Simulation summary

PBEsol run on dolomite (MgCaC2O6), -3.6% (0001) biaxial strain finished: volume = 10.3 Å³ per atom; vs experiment: unstrained MgCaC2O6 (R-3): volume = 10.67 Å³/atom (297 K, diffraction)
PBE run on ordered Sn1.5Ge0.5C (space group I-4m2), -0.75% [110] uniaxial strain finished: volume = 20.2 Å³ per atom